Computed values

- ordered Cd0.5Mg0.5S0.75Se0.25 [Pmm2, orthorhombic]: PET-MAD-S 1.6 (machine-learned potential) (remark: without LO-TO splitting) highest zone-center phonon 374 cm⁻¹
- Sc2NiAl [Pmm2, orthorhombic]: DFT (PBEsol) (remark: without LO-TO splitting) highest zone-center phonon 370 cm⁻¹
- Hf2SnPtSe8 [P3m1, trigonal]: r2SCAN+rVV10 (remark: without LO-TO splitting) highest zone-center phonon 266 cm⁻¹
- orthorhombic Cu2GeSe3 [Imm2]: PET-OMat-S (machine-learned potential) (remark: without LO-TO splitting) highest zone-center phonon 252 cm⁻¹
- SnSi2O6 [Ima2, orthorhombic]: HISS (remark: without LO-TO splitting) highest zone-center phonon 1191 cm⁻¹
- Ga3AlPN3 [Pm, monoclinic]: DFT (PBEsol) (remark: without LO-TO splitting) highest zone-center phonon 626 cm⁻¹
- In5AlN3P3 [P3m1, trigonal], +5.4% shear deformation between [0001] and [1-100]: PET-OMat-S (machine-learned potential) (remark: without LO-TO splitting) highest zone-center phonon 665 cm⁻¹
- BiInS2 [R3m, rhombohedral]: DFT (PBEsol) (remark: without LO-TO splitting) highest zone-center phonon 228 cm⁻¹
- Ag2CuSbTe4 [I-42m, tetragonal]: HSE06 hybrid DFT (remark: without LO-TO splitting) highest zone-center phonon 185 cm⁻¹
- TiPt2Ga [P63/mmc, hexagonal]: HSE06 hybrid DFT (remark: without LO-TO splitting) highest zone-center phonon 247 cm⁻¹
- YGa2 [Cmcm], on the lattice of ScGa2: HSE06 hybrid DFT (remark: without LO-TO splitting) highest zone-center phonon 275 cm⁻¹
- ordered Mg0.375Hg0.625S0.625Te0.375 [P3m1, trigonal]: DFT (PBEsol) (remark: without LO-TO splitting) highest zone-center phonon 353 cm⁻¹
- TlSe3Cl [R3m, rhombohedral]: r2SCAN meta-GGA (remark: without LO-TO splitting) highest zone-center phonon 310 cm⁻¹
- ordered Fe3Sn0.5Ge0.5 [P4/mmm, tetragonal], in the unit cell of Fe6AlGe: DFT (PBEsol) (remark: without LO-TO splitting) highest zone-center phonon 311 cm⁻¹
- LuAgZn2 [Fm-3m, cubic]: DFT (PBEsol) (remark: without LO-TO splitting) highest zone-center phonon 179 cm⁻¹
- Mo2RhCo [Pmmm, orthorhombic], uniaxially strained by +3.6% along [001], zero transverse strain: r2SCAN meta-GGA (remark: without LO-TO splitting) highest zone-center phonon 203 cm⁻¹
- Ca3AlO [Pm-3m, cubic], +1% [110] uniaxial strain: r2SCAN meta-GGA (remark: doubtful: the k-mesh, or the interpolation on it, may be too coarse; without LO-TO splitting) highest zone-center phonon 296 cm⁻¹
- AgAuCuSbSe4 [P222, orthorhombic], in the unit cell of AgAuCuSbTe4: PET-MAD-S 1.6 (machine-learned potential) (remark: without LO-TO splitting) highest zone-center phonon 205 cm⁻¹
- Ca2Sb2O7 (calcium pyroantimonate) [C2/m, monoclinic]: r2SCAN meta-GGA (remark: without LO-TO splitting) highest zone-center phonon 851 cm⁻¹
- Ba2InO3Br [P4/nmm, tetragonal], under biaxial strain of -2% in the (001) plane: r2SCAN meta-GGA (remark: without LO-TO splitting) highest zone-center phonon 571 cm⁻¹
- K2WOCl5 [I4mm]: DFT (PBEsol) (remark: without LO-TO splitting) highest zone-center phonon 949 cm⁻¹
- Li2O [Fm-3m], +3% uniaxial strain along [001]: PBEsol+D3(BJ) (remark: without LO-TO splitting) highest zone-center phonon 580 cm⁻¹; vs observed: unstrained Li2O (antifluorite, Fm-3m): highest zone-centre phonon = 520 cm⁻¹ (powder, Raman spectroscopy)
- ordered SiS0.5Te0.5Se [Cm, monoclinic]: r2SCAN+D3(BJ) (remark: without LO-TO splitting) highest zone-center phonon 547 cm⁻¹
- L21 NbRu2Ga: HISS (remark: without LO-TO splitting) highest zone-center phonon 265 cm⁻¹
- SrHfPdAs2 [I-4m2, tetragonal]: r2SCAN meta-GGA (remark: without LO-TO splitting) highest zone-center phonon 212 cm⁻¹
- ScSbSe [I4/mmm, tetragonal]: r2SCAN meta-GGA (remark: without LO-TO splitting) highest zone-center phonon 217 cm⁻¹
- antifluorite lithium telluride, under biaxial strain of -1% in the (001) plane: HSE06 hybrid DFT (remark: without LO-TO splitting) highest zone-center phonon 310 cm⁻¹
- C40 tantalum digermanide, under 10 GPa: r2SCAN meta-GGA (remark: without LO-TO splitting) highest zone-center phonon 272 cm⁻¹
- NiSi2 [Fm-3m], -1.5% biaxial strain in the (110) plane: CHGNet 0.3.0 (machine-learned potential) (remark: without LO-TO splitting) highest zone-center phonon 251 cm⁻¹
- YTeF [P63mc, hexagonal]: PBEsol+D3(BJ) (remark: without LO-TO splitting) highest zone-center phonon 290 cm⁻¹
- CsSnH2Br [Cm, monoclinic]: r2SCAN meta-GGA (remark: without LO-TO splitting) highest zone-center phonon 1591 cm⁻¹
- BaCrNiAs2 [I-4m2, tetragonal], under biaxial strain of +3.6% in the (100) plane, other dimensions fixed: PET-OMat-S (machine-learned potential) (remark: without LO-TO splitting) highest zone-center phonon 257 cm⁻¹